TiTaAl6 (Cmmm) (-1% biaxial strain in the (001) plane) was studied in EAM (force field) (remark: doubtful: it relaxed to a cell whose proportions differ from the given one's by over 8%), where its V/N equals 17 A^3/atom. MgGeN₂ (P3m1) (+1% biaxial strain in the (0001) plane, other dimensions held) was studied in PBE, where its energy relative to the unstrained structure equals 2.217 meV/atom and its mean in-plane stress (negative in compression) equals 3.064 GPa. Experiment gives Cu3Sn (Pmmn) a bulk modulus of 113.8 GPa (ultrasonic pulse-echo). the Cu-Sn compound Cu₃Sn (P6₃/mmc) was studied in r²SCAN+D3(BJ), where its bulk modulus B equals 135 GPa. Within MACE-MPA-0 (machine-learned potential), ordered Ta₀.₅Nb₀.₅N (P6̄m2) (-1.2% biaxial strain in the (0001) plane) is found to have an energy relative to the unstrained structure of 8.042 meV/atom and a mean in-plane stress (negative in compression) of -9.929 GPa.